Simulation summary

silicon carbide in Imm2, N-on-C substitution (NC), under -3% of biaxial strain in the (110) plane, 6.25% N / PBEsol / lattice constant a 2.990 Å / lattice constant b 3.109 Å / lattice constant c 4.228 Å / mean distance from the doped site to its 4 nearest neighbours 1.877 Å / change in volume per atom -0.160 %
AuAgIn in F4̄3m / PBEsol / lattice constant a 6.374 Å / density 10.76 g/cm³ / mean distance to the nearest neighbour 2.760 Å / shortest distance between two atoms 2.760 Å
full-Heusler MnCo₂Si, Ga-on-Co substitution (GaCo), 1 in 16 / PBEsol / lattice constant a 5.592 Å / mean distance from the doped site to its 8 nearest neighbours 2.489 Å / change in volume per atom 1.751 %
ScInN₂ in R3̄m, Zr-on-Sc substitution (ZrSc), under +1.2% of biaxial strain in the (0001) plane ({111} on the underlying cubic axes), 14.3% Zr / PBEsol / lattice constant a 3.291 Å / lattice constant c 15.59 Å / mean distance from the doped site to its 6 nearest neighbours 2.247 Å / change in volume per atom 0.807 %
chalcopyrite copper indium sulfide / PBE / lattice constant a 5.584 Å / lattice constant c 11.23 Å [experiment: a = 5.523 Å (chalcopyrite)]
Ga5AlPAs5 in P3m1, Te substituting for As (site 4 of 5), 20% Te / PBE / lattice constant a 4.064 Å / lattice constant c 20.67 Å / mean distance from the doped site to its 4 nearest neighbours 2.736 Å / change in volume per atom 6.224 %
Nb₄InC₃ in P6₃/mmc, Zn-on-In substitution (ZnIn), 16.7% Zn / PBEsol / lattice constant a 3.134 Å / lattice constant c 24.67 Å / mean distance from the doped site to its 12 nearest neighbours 3.056 Å / change in volume per atom -0.659 %
InScAl₂N₄ in Pm / PBE / lattice constant a 5.446 Å / lattice constant b 3.323 Å / lattice constant c 5.707 Å / density 4.337 g/cm³ / mean distance to the nearest neighbour 1.957 Å / mean distance from Sc to its 4 nearest neighbours 2.076 Å
Hf₄SSe₆Te in Pm / PBE+D3(BJ) / lattice constant a 6.447 Å / lattice constant b 3.714 Å / lattice constant c 12.31 Å
NaAuTe in P63/mmc / PBE / lattice constant a 4.704 Å / lattice constant c 8.703 Å / density 6.921 g/cm³ / mean distance to the nearest neighbour 2.970 Å / shortest distance between two atoms 2.716 Å [experiment: a = 4.567, c = 8.483 Å (diffraction)]
WNi in P4/mmm / PBEsol / lattice constant a 2.652 Å / lattice constant c 3.688 Å / density 15.53 g/cm³ / mean distance to the nearest neighbour 2.630 Å / shortest distance between two atoms 2.630 Å
Ga₂AlP₂As in P3m1 / PBEsol / lattice constant a 3.902 Å / lattice constant c 9.566 Å
WSe2, sheet / PBE / lattice constant a 3.320 Å / height between the outermost atoms 3.357 Å
TiSnSe₄ in P3m1 / r²SCAN+D3(BJ) / lattice constant a 3.705 Å / lattice constant c 12.32 Å
1T-platinum diselenide / rev-vdW-DF2 / lattice constant a 3.781 Å / lattice constant c 4.987 Å / density 9.498 g/cm³ / mean distance to the nearest neighbour 2.536 Å / mean spacing of the layers 4.987 Å [experiment: a = 3.732, c = 5.072 Å (CdI2 type), density 9.53 g/cm³]
dinickel boride in I4/mcm, Cu-on-Ni substitution (CuNi), 1 in 16 / r2SCAN / lattice constant a 4.941 Å / lattice constant c 4.217 Å / mean distance from the doped site to its 15 nearest neighbours 2.463 Å / change in volume per atom 0.569 %
lithium chromium oxide in C2/m / PBE / lattice constant a 4.947 Å / lattice constant b 2.942 Å / lattice constant c 5.127 Å
WTiMoS6 in P3m1, As substituting for S (site 5 of 6), 4.17% As / r²SCAN+D3(BJ) / lattice constant a 3.231 Å / lattice constant c 18.00 Å / mean distance from the doped site to its 3 nearest neighbours 2.531 Å / change in volume per atom -0.352 %
Ga₅AlAs₆ in P3m1 / r2SCAN / lattice constant a 3.996 Å / lattice constant c 19.77 Å
In₃AlAs₃Sb in Amm2 / r2SCAN / lattice constant a 4.335 Å / lattice constant b 8.631 Å / lattice constant c 12.24 Å / density 5.204 g/cm³ / mean distance to the nearest neighbour 2.577 Å / mean distance from As to its 4 nearest neighbours 2.624 Å
InGaSSe in R3m / PBE+D3(BJ) / lattice constant a 3.819 Å / lattice constant c 23.98 Å
NaSrP in P6̄2m / PBE / lattice constant a 7.701 Å / lattice constant c 4.498 Å / density 3.053 g/cm³ / mean distance to the nearest neighbour 3.024 Å / shortest distance between two atoms 2.920 Å
HfZrC2 in R-3m, under +1% of biaxial strain in the (0001) plane ({111} on the underlying cubic axes) / PBE / lattice constant a 3.342 Å / lattice constant c 32.25 Å
InGa₂Al₃As₆ in P1 / PBEsol / lattice constant a 4.060 Å / lattice constant b 7.034 Å / lattice constant c 10.74 Å